Computed values

formula & space group & case & method & result & measured \\
\hline
cubic SrTiO$_{3}$ & - & biaxially strained by +3% in the (001) plane & PBE & minimum optical phonon frequency ω$_{min}$ at the Γ point (imaginary modes negative) -262.7 cm-1; orientationally averaged electronic relative permittivity ε$_{r}$,∞ 6.381 & unstrained SrTiO3 (cubic perovskite, Pm-3m): electronic permittivity = 5.1 (single crystal, ellipsometry) \\
ordered Ga$_{0.25}$In$_{0.75}$N & P3m1 & strained +5.4% in shear between [11$\bar{2}$0] and [0001] & PBEsol & avg. NN distance r$_{NN}$ 2.069 Å; shortest N nearest-neighbour distance 1.928 Å; longest N bond length in the first coordination shell 2.179 Å & - \\